Calculated properties

## Ga3TeSeS (Cm), sheet, 1 layer
DFT-LDA results
electron band mass: 0.18 m0

## SrCaAu2Zn2 (P-3m1)
GGA-PBEsol results
formation energy per atom: -0.56 eV per atom

## triclinic MgV₄O₁₀ (P1̄, no. 2), neutral O vacancy (site 3 of 5), 30-atom host supercell
r2SCAN meta-GGA results
remark: doubtful
theoretical largest spacing between adjacent energy levels near the Fermi level: 1.454 eV

## hexagonal Ti₂VC (112̄0) (P6₃/mmc, no. 194), 4.4 Å thick layer
HSEsol results
remark: doubtful: it includes the strain energy of another functional's geometry
surface energy: 2.45 J m⁻²

## rhombohedral Fe₂Co₂Ni (R3m, no. 160)
GGA-PBEsol results
theoretical electronic band gap: 0.00 eV

## FrRb2Br3 (P-3m1)
HSE06 hybrid DFT results
a-axis lattice constant: 5.045 Å
cell parameter along the c axis: 12.43 Å
crystallographic density Dx: 3.841 g/cm3
mean nearest-neighbour distance: 3.545 Å
minimum nearest-neighbour distance: 3.513 Å

## cubic Ba₂FeNbO₆ (Fm3̄m, no. 225), S at the O position, substitution level 1/24
r2SCAN meta-GGA results
remark: not the ground state
cell spin magnetic moment: 20 μB
maximum atom-resolved spin moment: 3.977 μB

## cubic Zr₆PtIn (Pm3̄, no. 200), neutral In vacancy, 32-atom supercell, elemental reference states
r2SCAN meta-GGA results
E_f: 4.01 eV

## Ga4NP2As (P3m1), (11-20) surface, 9.3 Å film
GGA-PBEsol results
remark: doubtful: the reference from which the result counts may be unsound
surface energy: 0.33 J m⁻²

## Ti2VSn2S10 (C2/m)
r²SCAN+D3(BJ) results
remark: doubtful: the gap is so narrow that the bands may be crossed or inverted
theoretical electronic band gap: 0.10 eV

## hexagonal Pt₂Si₃ (P6₃/mmc, no. 194), Re at the Si position (4-fold site), substitution level 1/18
r²SCAN+SOC results
ΔE_sub: 2.92 eV

## Ag3In (P63/mmc)
HSE06 hybrid DFT results
density of states N(E) averaged over approximately EF ± 0.2 eV: 0.263 states/eV per atom

## cubic Sc₆Sn₂O (111) (Fm3̄m, no. 225), 20.5 Å thick layer
GGA-PBEsol results
vacuum work function: 3.85 eV

## orthorhombic BeZnTe₂ (010) (Pna2₁, no. 33), 4.1 Å thick layer
HSE06 hybrid DFT results
mean nearest-neighbour distance: 2.410 Å
film thickness t from the outermost nuclear positions: 2.682 Å
minimum nearest-neighbour distance: 2.351 Å

## trigonal KFeMo₂O₈ (101̄0) (P3̄m1, no. 164), 14.8 Å thick layer
r2SCAN meta-GGA results
surface energy: 1.82 J m⁻²

## hexagonal MoSeTe (P6₃mc, no. 186), Sb at the Te position, 12.5% Sb substitution
GGA-PBEsol results
theoretical E_LUMO − E_HOMO: 0.000 eV

## trigonal Ru₃Rh₂Co₅ (P3m1, no. 156)
r2SCAN meta-GGA results
density of states N(E) averaged over approximately EF ± 0.4 eV: 1.059 states/eV per atom
DOS spin polarization near EF: -10.92 %
maximum atom-resolved spin moment: 1.985 μB

## tetragonal ZrGeO₄ (I4₁/a, no. 88), Sc at the Ge position, substitution level 1/8
r²SCAN+D3(BJ) results
ΔE_sub: -2.31 eV

## Pt5Ni6 (P1), neutral Ni vacancy (site 5 of 6), 33-atom cell
GGA-PBEsol results
density of states N(E) averaged over approximately EF ± 0.4 eV: 1.486 states/eV per atom
DOS spin polarization near EF: -39.13 %
cell spin magnetic moment: 16.65 μB
maximum atom-resolved spin moment: 0.782 μB

## orthorhombic Y₅InAl₂ (Fmmm, no. 69), neutral antisite Al on the Y sublattice (4-fold site), 32-atom supercell, elemental reference states
PET-OMat-S (machine-learned potential) results
E_f: 0.05 eV

## In₃SeF₇, neutral F vacancy (site 1 of 3) in a sheet, 33-atom host supercell
r2SCAN meta-GGA results
remark: doubtful: the moment doesn't fit the electron count, so bands are partly filled on this k-mesh
cell spin magnetic moment: 0.500 μB
maximum atom-resolved spin moment: 0.029 μB

## monoclinic SrAu₃Sn₂ (100) (C2/m, no. 12), 8.3 Å thick layer
HSE06 hybrid DFT results
vacuum work function: 3.94 eV

## rhombohedral K₃MoO₃F₃ (R3, no. 146), Ta at the Mo position, 14.3% Ta substitution
GGA-PBEsol results
cell spin magnetic moment: 1 μB
maximum atom-resolved spin moment: 0.308 μB

## tetragonal ordered Mg₀.₅Zn₀.₅O (001) (I4₁/amd, no. 141), 4.3 Å thick layer
HSEsol results
ionization potential (IP): 5.57 eV

## tetragonal Zr₅Zn (110) (P4/mmm, no. 123), 4.5 Å thick layer
r²SCAN+rVV10+SOC results
vacuum work function: 4.08 eV

## RbVBr3 (P63/mmc)
GGA-PBEsol results
magnetic moment per atom: 0.60 μB per atom

## 4Hb-TaS₂ (P6₃/mmc, no. 194), Pt at the Ta position (site 1 of 2), substitution level 1/12
MACE-MPA-0 (machine-learned potential) results
remark: doubtful: it includes the strain energy of another functional's geometry
ΔE_sub: 2.90 eV

## hexagonal HfTe (112̄0) (P6̄m2, no. 187), 5.5 Å thick layer
GGA-PBEsol results
density of states N(E) averaged over approximately EF ± 0.2 eV: 0.721 states/eV per atom

## Sn4Ge9Si3 (P1), neutral Si vacancy (next to 3 Ge and 1 Sn), 32-atom cell
r2SCAN meta-GGA results
mean radial displacement of the defect's first coordination shell (positive outward): -0.456 Å
displacement d_max of the most displaced host atom: 1.952 Å

## tetragonal SrZn₁₁ (I4₁/amd, no. 141), Ag at the Zn position (site 3 of 3), substitution level 1/22
GGA-PBEsol results
density of states N(E) averaged over approximately EF ± 0.4 eV: 0.205 states/eV per atom

## TlSe-type In₀.₅Ga₀.₅Te (100), 4.1 Å thick layer
r2SCAN meta-GGA results
ionization potential (IP): 5.24 eV

## roquesite (CuInS₂), Tl at the In position, 6.25% Tl substitution
r²SCAN+D4 results
theoretical largest spacing between adjacent energy levels near the Fermi level: 0.281 eV
theoretical E_LUMO − E_HOMO: 0.281 eV
measured: undoped CuInS2 (chalcopyrite, I-42d): band gap = 1.53 eV (single crystal, 300 K, spectroscopic ellipsometry)